Benchmark for Al2SnOCl6 (P21/c)

Volume
- calculated, r²SCAN+rVV10: 25.87 Å³/atom
- experiment: 27.21 Å³/atom (diffraction)